Task: estimate the r2SCAN+U result for orthorhombic LuFeO3.
Answer: shear modulus 92 GPa and Young's modulus 238 GPa

Task: estimate the the study of a defect (r2SCAN, against HSE06's band edges) result for a Ca interstitial (Ca_i) in Ca2MgO3 [P-3m1].
Answer: defect's formation energy in mid-gap, under the growth that favours it 4.03 eV and interstitial's formation energy in mid-gap, from its element 3.54 eV

Task: estimate the DFT (r2SCAN) result for Pt3Be2 [P-3m1].
Answer: volume 12.7 Å³ per atom

Q: What does DFT (r2SCAN) give for Sr6Ga3O [Cmc21] (remark: with most of the surface rearranged)?
A: The elongation of the equilibrium shape is 1.17, the flatness of the equilibrium shape is 1.01, the mean surface energy of the equilibrium shape is 0.478 J/m², the formation energy of a 5 nm particle is -0.662 eV per atom and the sphericity of the equilibrium shape is 0.96.

Q: What does DFT (r2SCAN) give for NiAs-type cobalt monoantimonide [P63/mmc]?
A: The volume is 16.7 Å³ per atom.
As measured, it has a volume of 17.03 Å³/atom (diffraction).

Q: What does the RPA on formation and cohesion (on r2SCAN's orbitals) give for Hf5TiC5 [C2/m] (remark: from hcp Ti)?
A: The formation energy by the RPA is -0.90 eV per atom.

Q: What does DFT (r2SCAN) give for Mg3CuZn2Sn3 [P3m1]?
A: The formation energy is -0.16 eV per atom.

Task: estimate the DFT (PBEsol) result for ScMn2Al5 [I4/mmm].
Answer: mean surface energy of the equilibrium shape 1.81 J/m², flatness of the equilibrium shape 1.1, elongation of the equilibrium shape 1 and formation energy of a 5 nm particle -0.114 eV per atom